Calculated properties

At the DFT (r2SCAN) level, tetragonal Nb4AcO6 in P4/mmm, No. 123 shows a crystal density of 8.11 g/cm^3, a cohesive energy of 6.89 eV/atom and a density of states at the Fermi level of 0.34 per eV per atom.
According to r2SCAN+rVV10, orthorhombic In4As2Se3 in Imm2, No. 44 has a crystal density of 5.37 g/cm^3, an energy relative to competing phases of 16 meV/atom and a cohesive energy of 3.28 eV/atom.
At the r2SCAN+U level, tetragonal FeRb2Cl5 in P4/mmm, No. 123 shows a calculated min. direct gap of 2.10 eV.
At the DFT-PBE level, orthorhombic Pt2CaCs2 in Ibam, No. 72 shows a heat of formation of -0.22 eV/atom.
According to DFT (r2SCAN), Pt3Au in I4/mmm has an atomic volume of 15.8 Å³/atom.
According to hybrid DFT (HSE06), monoclinic NaCs2As7 in P21, No. 4 has a calculated band-gap energy of 1.97 eV.
According to DFT (r2SCAN), hexagonal MoZnN2 in P63/mmc, No. 194 has a net magnetic moment μ of 0.00 Bohr magnetons per atom.
At the DFT-PBE level, Sc2MnCo in I4/mmm shows a heat of formation of -0.07 eV/atom.
According to HSEsol, tetragonal MgTe2O5 in P42/nbc, No. 133 has a heat of formation of -1.54 eV/atom.
At the hybrid DFT (HSE06) level, tetragonal ScAgTl2F6 in P-4m2, No. 115 shows a calculated band-gap energy of 3.67 eV.
At the hybrid DFT (HSE06) level, cubic AlTl2KF6 in Fm-3m, No. 225 shows a heat of formation of -2.84 eV/atom.
According to DFT (r2SCAN), tetragonal Mn2TiGe2 in I4/mmm, No. 139 has a maximum on-site magnetic moment of 2.72 μ_B, a μ0M of 0.76 T, an abs(P(EF)) of 13 % and a lowest energy among non-FM spin configurations, referenced to FM of 43.6 meV per magnetic atom.
According to r2SCAN+U+V, monoclinic MnBa2IF5 in C2/m, No. 12 (element: Mn) has an average linear-response Hubbard U (r2SCAN) of 4.74 eV and an average metal–ligand intersite Hubbard V from linear response (r2SCAN) of 1.50 eV.
At the G₀W₀@r2SCAN level, CsZn4P3 in P4/mmm (start: r²SCAN) shows a minimum over k of Ec(k) − Ev(k) in r2SCAN-based G0W0 of 0.97 eV and an offset of the smallest direct gap above the band gap in G0W0 starting from r2SCAN of 0.00 eV.
At the r2SCAN+U level, tetragonal VNiLiO4 in P4122, No. 91 (remark: the magnetic order is undecided) shows a net magnetic moment μ of 0.00 Bohr magnetons per atom.
At the r2SCAN+D4 level, orthorhombic HgAgSI in P212121, No. 19 shows a heat of formation of -0.28 eV/atom.
At the DFT (r2SCAN) level, trigonal TiLaSbO6 in P312, No. 149 shows a crystal density of 5.48 g/cm^3 and a cohesive energy of 5.98 eV/atom.
According to DFT (r2SCAN), trigonal V2CH in P-3m1, No. 164 has a crystal density of 5.74 g/cm^3, a cohesive energy of 5.33 eV/atom and a density of states at the Fermi level of 0.43 per eV per atom.
According to r2SCAN+U+rVV10, monoclinic MnLaO3 in C2/c, No. 15 has a calculated band-gap energy of 0.00 eV. In the lab, MnLaO3 (perovskite, Pnma) shows a band gap of 1.1 eV.
According to r2SCAN+rVV10, orthorhombic CoOF in Pca21, No. 29 has a maximum on-site magnetic moment of 2.56 μ_B, a μ0M of 0.00 T and a lowest energy among non-FM spin configurations, referenced to FM of -222 meV per magnetic atom.
At the DFT-PBE level, Ti2FeNi in Fm-3m shows a heat of formation of -0.37 eV/atom. As measured, Ti2FeNi (alloy, Pm-3m) has a formation enthalpy of -136.8 kJ/mol (300 K, solution calorimetry in liquid Al).
According to hybrid DFT (HSE06), RbTaS3 in Pnma has a calculated min. direct gap of 1.88 eV.
According to r2SCAN+rVV10, LaYS3 in Cmcm has an atomic volume of 24.3 Å³/atom.
At the DFT (r2SCAN) level, trigonal SnInNa in P3112, No. 151 shows a net magnetic moment μ of 0.00 Bohr magnetons per atom.